First-principles data

Compound, Symmetry, System, Method, Result, measured
α-BeO4S, -, -, diffusion Monte Carlo on cohesion (with LDA's fixed nodes), cohesive energy by diffusion Monte Carlo 4.87 eV per atom, -
Cd4Cl4CuH3O4, "P3m1, no. 156", -, r²SCAN+rVV10, density 4.89 g/cm³; energy above competing phases 56 meV/atom; cohesive energy 3.28 eV/atom, -
Sr2As3O9I, P-3, -, r²SCAN+rVV10, net magnetic moment 0.00 μB/atom, -
Al7MnTi8, "I4/mmm, no. 139", -, GGA-PBEsol, volume 15.4 Å³/atom, -
CuScO, R-3m, -, r²SCAN, net magnetic moment 0.00 μB/atom, -
CuGe3, Cmce, -, r²SCAN, net magnetic moment 0.00 μB/atom, -
Zn3SeS2, P31, -, HSE06, calculated band gap 3.01 eV, -
ordered Mg0.5Zn0.5S, "I-42d, no. 122", -, r²SCAN+rVV10, shear modulus 26 GPa; Young's modulus 70 GPa, -
BaO5Si2, "P31m, no. 157", -, "a learned potential, on a structure that the potential relaxed and DFT didn't", "volume by a learned potential, on a structure that it relaxed and DFT didn't 13.56 Å³ per atom; formation energy by a learned potential, on a structure that it relaxed and DFT didn't -3.240 eV per atom; energy above rivals by a learned potential, on a structure that it relaxed and DFT didn't 90 meV per atom", "BaO5Si2 (Pnma): volume 15.05 Å³/atom (diffraction), formation enthalpy -2553.1 kJ/mol (298 K)"
BaF10Zr2, "C2/c, no. 15", -, r²SCAN, bulk modulus 39 GPa, -
ErMnSi, Pnma, -, r²SCAN, formation energy -0.68 eV/atom, -
ordered Sc0.5Ga0.5N, "Pna2_1, no. 33", spin polarisation off, r²SCAN, calculated band gap 3.64 eV, -
ordered Ba1.5Sr0.5TiTcO6, "Pn-3m, no. 224", -, r²SCAN, magnetisation with spins free to turn 0.00 T; net moment per magnetic atom with spins free to turn 0.00 μB, -
BiCd2GeNaSr, "P2_1/m, no. 11", -, r²SCAN+rVV10, volume 26.8 Å³/atom, -
calcite-type FeBO3, R-3c, -, UppASD on a fit to orders in HSE06, Néel temperature that the spin dynamics takes 377 K; frequency of the highest magnons at 300 K 7.1 THz; width of the highest magnons' line at 300 K 1.9 THz, -
Lu3O4, P-1, -, r²SCAN, density 9.43 g/cm³; energy above competing phases 47 meV/atom; cohesive energy 7.11 eV/atom; states at Fermi level 0.06 per eV per atom, -